Calculated properties

VPt3 (P6_3/mmc) by DFT-r2SCAN => energy advantage of parallel spin alignment over the best alternative arrangement -8 meV per magnetic atom
Mg2Be4CO4 (I4/mmm) by Slack's formula on r²SCAN's elastic constants => κ_lat at 300 K from Slack's equation 45.7 W/(m K)
Mn3Co2Ni (P-3m1) by DFT-r2SCAN => largest local moment 3.31 μ_B, magnetic polarization J 2.16 T, magnitude of the spin polarisation P at the Fermi energy 85 %, energy advantage of parallel spin alignment over the best alternative arrangement 78 meV per magnetic atom
LiCuSn2TeSe2 (R3m) by DFT-HSE06 => E_form -0.5 eV atom⁻¹
chalcopyrite zinc germanium nitride by DFT-HSE06 => volume per atom 11 Å^3/atom; vs experiment: ZnGeN2 (Pna21): volume = 11.40 Å³/atom (diffraction)
GdTaO3 (Ima2) by DFT-r2SCAN => E_form -3.2 eV atom⁻¹
Ti3AgN (Pm-3m), start: r²SCAN by G0W0@r²SCAN => G0W0 electron lifetime at 2 eV 2.7 fs, G0W0 electron inelastic mean free path at 2 eV 0.4 nm, G0W0 hole lifetime at 2 eV 3.4 fs, G0W0 hole inelastic mean free path at 2 eV 1.4 nm, G0W0 electron inelastic mean free path at 5 eV 0.3 nm
Sn7Sb2Te2 (R-3m) by DFT-PBEsol => density 6.88 g cm⁻³, energy relative to competing phases 23 meV atom⁻¹, density of states at the Fermi level 0.42 per eV per atom
Ga2GeO5 (Pnnm) by DFT-r2SCAN => bulk modulus 132 GPa
BeGeN2 (I-42d) by DFT-r2SCAN => density 4.95 g cm⁻³, energy relative to competing phases -158 meV atom⁻¹, cohesive energy 5.07 eV atom⁻¹
sodium tin trichloride (R3c) by DFT-r2SCAN => optical dielectric constant 3.29
BaAu2 (P6/mmm) by optB86b-vdW => E_form -0.8 eV atom⁻¹
PdAs2Te2 (R-3m) by rev-vdW-DF2 => net magnetic moment μ 0.0 Bohr magnetons per atom
CuScSe2 (P3m1), temperature: 600, bands: hse06, doping: 21 by Boltzmann transport with scattering in proportion to the density of states (r²SCAN's bands fitted to HSE06's, with spin-orbit coupling) => S (n-type, 10²¹ cm⁻³, 600 K, 1/τ ∝ DOS) -72 uV/K, Seebeck coefficient at 600 K and a hole concentration of 10²¹ cm⁻³ with a scattering rate proportional to the density of states 34 uV/K
NiIrSi (Pnma) by DFT-r2SCAN => volume per atom 12 Å^3/atom
LaNiSi (I4_1md) by DFT-r2SCAN => bulk modulus 97 GPa
Cs2HgCd2Te3S (C2) by DFT-HSE06 => calculated band-gap energy 2.2 eV
Pt13Ag3 (P-6m2) by r²SCAN, with independent particles => imaginary part of the film's refractive index at 365 nm 3.04, Re(ñ) of the film at 365 nm 1.52
Mg6ZnBe5Si6O24 (P1) by r²SCAN, Reuss's bound at 300 K => bulk modulus in the Reuss approximation at T = 300 K from the r2SCAN meta-GGA 139.2 GPa
ordered PbTe0.5S0.5 (Pmn2_1) by DFT-r2SCAN => net magnetic moment μ 0.0 Bohr magnetons per atom
Tl2Zn3Te4 (C2/c) by DFT-r2SCAN => volume per atom 29 Å^3/atom
vanadium(II) fluoride (P-3m1) by r²SCAN+U+rVV10 => largest local moment 2.27 μ_B, magnetic polarization J 0.00 T, energy advantage of parallel spin alignment over the best alternative arrangement -11 meV per magnetic atom
Na3W2O7 (P2_1/c) by r²SCAN+rVV10 => reflectance difference between polarizations at 633 nm 1 points
ordered Hg0.5Zn0.5Br2 (R-3m), wavelength: 355, thickness: 2000, diameter: 50, bias: 3, gap: HSE06, bands: semilocal by a photodiode's simulation (drift-diffusion, with HSE06's gap and AMSET on r²SCAN's bands) => photodetector bandwidth 0.46 GHz, photodiode quantum efficiency (QE) at 355 nm 63 %, bandwidth-efficiency product 0.29 GHz, photodiode saturation current density 114.3 A/cm²
Li16Cu5Ge5Te3 (R3m), wavelength: 633, thickness: 10 by r²SCAN, for the best-conducting or the mean polarisation => lowest plasmon energy for the most conductive or the average polarisation 2.03 eV
BaRe2Si2 (131) (Fddd) by DFT-r2SCAN => surface energy σ 1.2 J/m^2
Ti2ZnN (P6_3/mmc) by DFT-r2SCAN => shear modulus 103 GPa, Young's modulus E 253 GPa
Zn3GaAl3 (R-3) by DFT-r2SCAN => shear modulus 28 GPa, Young's modulus E 75 GPa
Hf2Te (Pnma) by DFT-r2SCAN => density 12.12 g cm⁻³, energy relative to competing phases 91 meV atom⁻¹, cohesive energy 5.49 eV atom⁻¹, density of states at the Fermi level 0.54 per eV per atom
ordered PbZr0.5Ti0.5O3 (R3m) by r²SCANh, of the electrons alone, at long wavelengths => birefringence Δn 0.091, n 2.403; vs experiment: PbZr0.5Ti0.5O3 (alloy, P4mm): refractive index = 2.54 (film, ellipsometry at 633 nm)
ordered PtSe0.25S0.75 (P-4m2) by DFT-r2SCAN => density 10.24 g cm⁻³, energy relative to competing phases 14 meV atom⁻¹, cohesive energy 4.76 eV atom⁻¹
Si4TeS2 (Pmn2_1), temperature: 900, bands: hse06, carriers: holes, doping: 19 by strained cells' stresses (r²SCAN+rVV10) => P-wave modulus (AMSET input) 51 GPa